Simulation summary

Calculations on Ta4MnNb5Ni2 (C2/m) with HSE yield a mean atomic volume of 16.3 Å3/atom. With r²SCAN+D3(BJ)-ATM, we obtain for MgCdSTe (R3m) a mean atomic volume of 28.6 Å3/atom. With BLYP, we obtain for Ru2Al3 (I4/mmm) a mean atomic volume of 14.5 Å3/atom. Measurements on K2O7W2 (P21/c) find a volume of 14.36 Å³/atom (diffraction). Calculations on K2O7W2 (P21/c, No. 14) with HSE yield a mean atomic volume of 14.8 Å3/atom.